Computed values

At the MN12-L level, MgZnGa₄O₈ (space group F-43m, No. 216) (remark: doubtful) shows a reciprocal of the direction-averaged inverse hole effective mass of 2.966 m0.
At the PET-OMat-S (machine-learned potential) level, ScGe₂TaO₈ (space group I-4m2, No. 119) shows a lowest optical-branch frequency at the BZ center (negative for an imaginary mode) of 116.8 cm-1, a κl,avg (300 K) of 7.481 W/m·K, a κL perpendicular to c at 300 K of 6.706 W/m·K, a c-axis lattice thermal conductivity at 300 K of 9.030 W/m·K and a mean phonon thermal conductivity κph at 300 K, excluding phonon-isotope scattering of 7.516 W/m·K.
According to r2SCAN, Pd₅CdSe (space group P4/mmm, No. 123) has a density ρ of 10.47 g/cm3, an average nearest-neighbor distance of 2.620 angstrom, an a of 4.026 angstrom, a c of 7.078 angstrom and a mean bond length between the Cd site and its 12 nearest neighbours of 2.843 angstrom. When it is measured, a = 4.006, c = 7.005 Å (powder XRD).
According to HSE06, Mn₂CoAl (space group F-43m, No. 216) (+4.5% shear strain between [110] and [001]) (remark: doubtful: the run may have ended in a false, metastable or unconverged electronic or spin state) has a largest atomic spin magnetic moment of 3.807 μ_B.
At the SevenNet-0+D3(BJ) (machine-learned potential) level, SrCuO₆I (space group P312, No. 149) shows an elastic constant C44 of 38.51 GPa, a polycrystalline Poisson's ratio ν (Hill average) of 0.328, a polycrystalline longitudinal sound velocity of 5.092 km s⁻¹, a transverse elastic wave velocity in the polycrystal of 2.575 km s⁻¹ and a θD from elastic constants of 358.1 K.
According to LDA, KCuCl2 (space group R-3m) (+2% biaxial strain in the (0001) plane) has an E(ε) − E(0) of 0.791 meV atom⁻¹ and a mean in-plane normal stress in the tension-positive convention of 0.199 GPa.
According to M11, Cd₂HgZnSe₄ (space group Cm, No. 8) has a calculated minimum vertical band gap of 5.461 eV.
According to PBEsol, LaYGaZn (space group F-43m) has a θD from elastic constants of 264.7 K.